a (110)-oriented Th4AlGe surface (space group I422) was studied in RPBE (remark: on the second side of (110), next to Th), where its RPBE energy barrier for N2 dissociation from the molecularly adsorbed state equals 0.80 eV, its N2 dissociation TS energy (RPBE) equals -1.795 eV and its RPBE energy of N2 fragments coadsorbed on neighboring sites equals -4.16 eV.
Within the study of a defect (r2SCAN, against HSE06's band edges), interstitial Al in Ba3Lu2O6 (space group I4/mmm) is found to have a defect formation energy at mid-gap under the most favorable growth conditions of -1.44 eV and a ΔEf of the interstitial (EF at mid-gap, μ of the pure element) of -2.64 eV.
Within r²SCAN, La3HgO2 (space group P4mm) is found to have an E_f of -2.2 eV atom⁻¹.
Within r²SCAN, BaMg2O3 (space group Cmc21) is found to have a bulk elastic modulus of 94 GPa.
SrNi2V2O8 (space group I41cd) was studied in r2SCAN+U, where its volume equals 12 Å³ per atom. Measurements on SrNi2V2O8 (I41cd) find a volume of 11.84 Å³/atom (diffraction).
a (41-50)-oriented La3Pd4 surface (space group R-3) was studied in PBEsol, where its E_surf equals 1.1 J m⁻².
Mg2ZnP2 (space group P3m1) was studied in r²SCAN, where its modulus of elasticity in shear equals 34 GPa and its tensile modulus equals 89 GPa.
Within HSE06, CdSn2Te3 (space group P-3m1) is found to have a theoretical band gap of 0.0 eV.
The (10-12) surface of Zr2TiC3 (space group P-3m1) was studied in r²SCAN, where its molecular NH3 adsorption energy (DFT, r2SCAN) equals -0.85 eV.
Ca8La8Fe8Sn7SiO48 (space group P1) was studied in r2SCAN+U, where its largest atomic magnetic moment equals 4.01 μB, its volume magnetization μ0M equals 0.00 T and its energy gain of the FM state over the most stable alternative spin configuration equals -20 meV per magnetic atom.
Within r²SCAN, a (112)-oriented CeZn2Al2 surface (space group I4/mmm) (remark: on (112), with the saddle 0.74 eV below the gas) is found to have a dissociative adsorption barrier of gas-phase CO2 (r2SCAN) of 0.00 eV.
Within r2SCAN0, Dy2MgTiO6 (space group P21/c) (remark: 4f levels left out) is found to have a theoretical band gap of 6.2 eV.
Within r²SCAN, ordered DySe0.25S0.75 (space group P63/mmc) is found to have an elongation of the equilibrium morphology of 1.1, a flatness of the Wulff construction of 1, a percentage of total facet area from the dominant form in the equilibrium morphology of 45 %, a weighted surface energy γ̄ (Wulff shape) of 0.96 J m⁻², an energy of formation of a 5 nm nanocrystal of -2.050 eV atom⁻¹ and a sphericity of the Wulff shape of 0.95.
Within r²SCAN, ZrCoSi3 (space group Cmmm) is found to have a theoretical band gap of 0.0 eV.
Within r²SCAN, Rb3In2Sb3 (space group Cmcm) is found to have a modulus of elasticity in shear of 11 GPa and a tensile modulus of 28 GPa.
Within r²SCAN, bismuth oxytelluride (Bi2O2Te) (space group I4/mmm) is found to have a modulus of elasticity in shear of 35 GPa and a tensile modulus of 92 GPa.